Computed values

Fe2Co3Al (P4/mmm), (110) surface, 6.1 Å film | PBE | E_vac − EF 4.78 eV
B20 RuGe(001) surface, 9.8 Å film | LDA | E_vac − EF 4.89 eV
lithium (Li) (Fm-3m, No. 225), (001)-oriented surface, 4.3 Å film | r²SCAN | E_vac − EF 3.33 eV; vs expt.: Li (bcc, Im-3m): work function = 2.93 eV (298 K)
CrB-type nickel monoboride(001) surface, 10.4 Å film | PBEsol | E_vac − EF 5.29 eV
WC-type MoN (P-6m2), (11-20) surface, 8.6 Å film | PBE | E_vac − EF 4.33 eV; vs expt.: MoN (phase not stated): work function = 5.33 eV (capacitor top electrode material)
CoPd (R-3m), (11-20) surface, 6.7 Å film | PBE | E_vac − EF 4.48 eV
LaIrSi3 (I4mm), (100) surface, 4.3 Å film | r2SCAN+rVV10 | E_vac − EF 4.23 eV
bcc niobium(110) surface, 11.7 Å film | r²SCAN | E_vac − EF 4.62 eV; vs expt.: work function = 4.33 eV ((110) face, photoelectric)
Ir2P (Fm-3m), (111) surface, 9.7 Å film | PBE | E_vac − EF 4.95 eV
CuSnO2 (P4mm, No. 99), 2D slab, 3 layers | r2SCAN+D3(BJ) (remark: doubtful) | E_vac − EF 4.99 eV
TaSe2 (P63/mmc), sheet, 5 layers | r2SCAN+D3(BJ)-ATM+SOC | E_vac − EF 5.51 eV; vs expt.: TaSe2 (P63/mmc): work function = 5.5 eV (film, 4 layers, in-situ ultraviolet photoemission)
GdS (Fm-3m), (110) surface, 3.9 Å film | PBEsol (remark: not the ground state) | E_vac − EF 2.89 eV
TaOs2Al(110) surface (Fm-3m, No. 225), 4.4 Å film | PBE | E_vac − EF 4.63 eV
Mn2B (I4/mcm), (101) surface, 4.8 Å film | PBE (remark: doubtful) | E_vac − EF 4.61 eV
TiFeSb, film with its surfaces parallel to the (110) planes, about 8 Å thick | LDA (remark: doubtful) | E_vac − EF 4.38 eV
TiMoCu2(100) surface (Pmn21, No. 31), 6.6 Å film | PBEsol | E_vac − EF 4.27 eV
ZnAg3 (P63/mmc), (0001) surface, 11.6 Å film | PBEsol+D3(BJ) | E_vac − EF 4.72 eV
aluminum diboride (AlB2) (P6/mmm, No. 191), (11-20)-oriented surface, 9.0 Å film | PBE | E_vac − EF 4.73 eV
epsilon-Au3In(001) surface, 10.2 Å film | PBE | E_vac − EF 4.63 eV
Mg2Ag(001) surface (I4/mmm, No. 139), 20.2 Å film | r2SCAN+D3(BJ) | E_vac − EF 3.28 eV
tantalum nitride (TaN), film with its surfaces parallel to the (11-20) planes, about 9 Å thick | HSE06 (remark: doubtful: this k-mesh is coarse for a metal) | E_vac − EF 4.57 eV
MnP-type PdSi (Pnma), (001) surface, 12.3 Å film | WC | E_vac − EF 4.57 eV
GaAl2N2As (I-4m2), (100) surface, 8.4 Å film | r²SCAN | E_vac − EF 3.66 eV
trigonal tellurium(10-11) surface, 8.4 Å film | PBEsol | E_vac − EF 4.67 eV; vs expt.: Te (P3121): work function = 4.95 eV